With HSE, we obtain for chalcopyrite ZnSnAs2 (space group I-42d) (-0.8% uniaxial strain along [001]) a calculated band gap of 0.65 eV. As measured, unstrained ZnSnAs2 (I-42d) has a band gap of 0.7 eV (polycrystal, thermal gap from Arrhenius slope of high-temperature conductivity).
With GW (G0W0 from r2SCAN), we obtain for ScCuSeTe (space group R-3m) a calculated band gap of 1.51 eV.
With HSE, we obtain for WPt3Zn2 (space group P4/mmm) a calculated band gap of 0.00 eV.
Calculations on TeO3 (space group R-3c) (-1.5% biaxial strain in the (11-20) plane) with HSE yield a calculated band gap of 3.10 eV. Experimentally, unstrained TeO3 (R-3c) has an optical gap of 3.1 eV (at an unstated temperature, by diffuse reflectance).
Calculations on CoPtF6 (space group R-3) (+0.8% biaxial strain in the (10-10) plane) with GGA-PBEsol (remark: doubtful: two programs disagree under PBEsol) yield a calculated band gap of 0.35 eV.
Calculations on KAu2PSe4 (space group I222) with evGW0@r2SCAN yield a calculated band gap of 2.65 eV.
Calculations on fluorite-type nickel disilicide (+6.75% shear strain between [110] and [001]) with PBEsol+DMFT yield a calculated band gap of 0.00 eV.
Calculations on TiV5C4N2 (space group C2) with HSE03 yield a calculated band gap of 0.00 eV.
Calculations on BaHfSb2O8 (space group C2/m) (on the lattice of BaHfAs2O8) with HISS yield a calculated band gap of 5.17 eV.
With evGW0@PBEsol, we obtain for Y6TeO12 (space group R-3) a calculated band gap of 5.32 eV.
Calculations on YN2 (space group C2/c) with HSE yield a calculated band gap of 0.00 eV.
With DFT-LDA, we obtain for K2NaPO4 (space group I-4) (on the lattice of K2NaSbO4) (remark: doubtful: it relaxed to a cell whose proportions differ from the given one's by over 8%) a calculated band gap of 3.47 eV.